DFT results

[PBE] C49 Si2Zr: lattice constant a = 3.704 angstrom, cell length b = 14.78 angstrom, c lattice constant = 3.680 angstrom, calculated density = 4.862 g cm⁻³, mean NN distance = 2.584 angstrom, shortest nearest-neighbor distance = 2.421 angstrom; vs experiment: a = 3.697, b = 14.74, c = 3.666 Å (powder, Debye-Scherrer X-ray diffraction, on the paper's own axes), density 4.88 g/cm³ (orthorhombic, theoretical density)
[r2SCAN+D3(BJ)] SSe3W2 (Pmc21, No. 26): lattice constant a = 3.266 angstrom, cell length b = 5.653 angstrom, c lattice constant = 12.95 angstrom, calculated density = 8.845 g cm⁻³, mean NN distance = 2.467 angstrom, avg. interlayer spacing = 6.475 angstrom
[r2SCAN] beta-NOTa, F incorporated on the O sublattice (F_O), 1 of 8 replaced: lattice constant a = 4.991 angstrom, cell length b = 5.049 angstrom, c lattice constant = 5.213 angstrom, average nearest-neighbor distance at the 3-coordinate dopant site = 2.187 angstrom, change in average atomic volume = 0.578 %
[r2SCAN] B3In2N5 (Imm2, No. 44): lattice constant a = 2.875 angstrom, cell length b = 14.23 angstrom, c lattice constant = 4.399 angstrom